Computed values

- SrTiO3 in P63/mmc, +3.6% biaxial strain in the (0001) plane: PBE electron effective mass m* 0.68 mₑ; vs lab value: SrTiO3 (Pm-3m): electron mass 1.8 mₑ (roughly, a density-of-states mass, at light doping, below 9 K, from the electronic specific heat, on Nb-doped single crystals)
- Mg2HfSnO6 in Fm-3m, at 4.5 GPa: optB88-vdW electron effective mass m* 0.28 mₑ